DFT results

PET-OMAD-S (machine-learned potential) gives tetragonal tungsten silicide (space group I4/mmm) a mean atomic volume of 13.4 Å3/atom. In the lab, WSi2 (I4/mmm) shows a volume of 13.48 Å³/atom (diffraction).
DFT (PBE) predicts that orthorhombic WV (space group Cmmm) has a mean atomic volume of 14.7 Å3/atom.
PET-OMAD-S (machine-learned potential) predicts that ScAgSTe (space group Pmm2) has a mean atomic volume of 22.2 Å3/atom.
r2SCAN meta-GGA predicts that titanium(IV) oxide-II (space group Pbcn) (-3% uniaxial deformation along [010]) has a mean atomic volume of 10.1 Å3/atom. As measured, unstrained TiO2 (P42/mnm) has a volume of 10.41 Å³/atom (diffraction).
DFT-LDA gives orthorhombic barium metatitanate (+2% (001) biaxial strain) a mean atomic volume of 12.8 Å3/atom. In experiments on unstrained BaTiO3 (Amm2), the volume is 12.85 Å³/atom (diffraction).
DFT-LDA predicts that orthorhombic SnCe2S5 (space group Pbam) has a mean atomic volume of 20.3 Å3/atom.
PET-OMAD-S (machine-learned potential) predicts that orthorhombic ditantalum pentoxide (space group Pmmn) (+1.5% uniaxial deformation along [010]) has a mean atomic volume of 13.9 Å3/atom. In the lab, unstrained Ta2O5 (Pmmm) shows a volume of 12.73 Å³/atom (diffraction).
DFT (PBE) gives cubic perovskite lead hafnium oxide a mean atomic volume of 14.3 Å3/atom. In the lab, PbHfO3 (Pbam) shows a volume of 14.12 Å³/atom (diffraction).
DFT-LDA predicts that monoclinic Sn2CuAg5 (space group Pm) (-0.5% uniaxial deformation along [001]) has a mean atomic volume of 16.9 Å3/atom.
PBE+D3(BJ) gives rhombohedral indium metal (space group R-3m) a mean atomic volume of 26.5 Å3/atom. Experimentally, In (I4/mmm) has a volume of 25.49 Å³/atom (diffraction).
DFT-LDA gives α-elemental tin (space group Fd-3m) a mean atomic volume of 33.9 Å3/atom. Measurements on Sn (Fd-3m) find a volume of 34.19 Å³/atom (diffraction).
PET-OMat-S (machine-learned potential) gives SrCo2 (space group Fd-3m) a mean atomic volume of 17.3 Å3/atom.
DFT (PBEsol) predicts that hexagonal Mo2W5N7 (space group P-6m2) (at p = 6 GPa) has a mean atomic volume of 9.9 Å3/atom.
GFN1-xTB (tight binding) gives GeSi4C5 (space group P3m1) a mean atomic volume of 11.5 Å3/atom.
DFT (PBEsol) gives CSi2N4 (space group P21/m) (-1% uniaxial strain along [010]) a mean atomic volume of 8.9 Å3/atom.
r2SCAN meta-GGA predicts that cubic CoTi (space group Pm-3m) (remark: not the ground state) has a mean atomic volume of 13.3 Å3/atom.
LAK predicts that diamond-cubic germanium has a mean atomic volume of 24.3 Å3/atom. Experimentally, it has a volume of 22.64 Å³/atom (298 K, diffraction).
r2SCAN+D3(BJ)-ATM gives monoclinic Bi4O3S3 (space group C2) a mean atomic volume of 21.7 Å3/atom.
DFT (PBEsol) predicts that HfZrTiN3 (space group I4mm) (+0.75% biaxial strain in the (100) plane) has a mean atomic volume of 11.1 Å3/atom.
MACE-MPA-0 (machine-learned potential) gives orthorhombic VZrHf2Si4 (space group Pmmm) (at p = 12 GPa) a mean atomic volume of 15.1 Å3/atom.
vdW-DF2 predicts that rock-salt BaSe (space group Fm-3m) has a mean atomic volume of 39.4 Å3/atom. Experimentally, BaSe (Fm-3m) has a volume of 35.94 Å³/atom (diffraction).
CHGNet 0.3.0 (machine-learned potential) gives trigonal LiNaSO (space group P3m1) (at p = 5 GPa) a mean atomic volume of 14.3 Å3/atom.
EAM (force field) predicts that hcp Cu (space group P63/mmc) (started as hcp) has a mean atomic volume of 12.0 Å3/atom. Measurements on Cu (Fm-3m) find a volume of 11.81 Å³/atom (diffraction).
PET-OMat-S (machine-learned potential) gives vacancy-ordered double perovskite caesium hexachloroplumbate(IV) a mean atomic volume of 35.5 Å3/atom. As measured, it has a volume of 31.57 Å³/atom (diffraction).
DFT (PBE) predicts that monoclinic Ge2InSbTe5 (space group Cm) (+3% (100) biaxial strain) has a mean atomic volume of 34.5 Å3/atom.
DFT (PBEsol) predicts that rhombohedral SnHgN2 (space group R3m) (-2.4% uniaxial deformation along [11-20]) has a mean atomic volume of 16.1 Å3/atom.
SevenNet-l3i5+D3(BJ) (machine-learned potential) predicts that monoclinic Al3InAs4 (space group Cm) (-2% uniaxial deformation along [001]) has a mean atomic volume of 24.0 Å3/atom.
PET-OMAD-S (machine-learned potential) predicts that chalcopyrite silver gallium disulfide (+2% (001) biaxial strain) has a mean atomic volume of 21.1 Å3/atom. In experiments on unstrained AgGaS2 (I-42d), the volume is 21.30 Å³/atom (diffraction).
DFT (PBE) predicts that orthorhombic ZnFe2YP3 (space group Cmcm) has a mean atomic volume of 17.4 Å3/atom.
revPBE predicts that tetragonal lithium manganese(II) phosphate (space group I-4) has a mean atomic volume of 13.3 Å3/atom. In experiments on LiMnPO4 (Pnma), the volume is 10.81 Å³/atom (diffraction).
PET-OMAD-S (machine-learned potential) predicts that hexagonal Ru6MoW (space group P-6m2) (+1% uniaxial deformation along [0001]) has a mean atomic volume of 13.9 Å3/atom.
PBE+D3(BJ) predicts that In4P2AsSb (space group P-42m) has a mean atomic volume of 29.1 Å3/atom.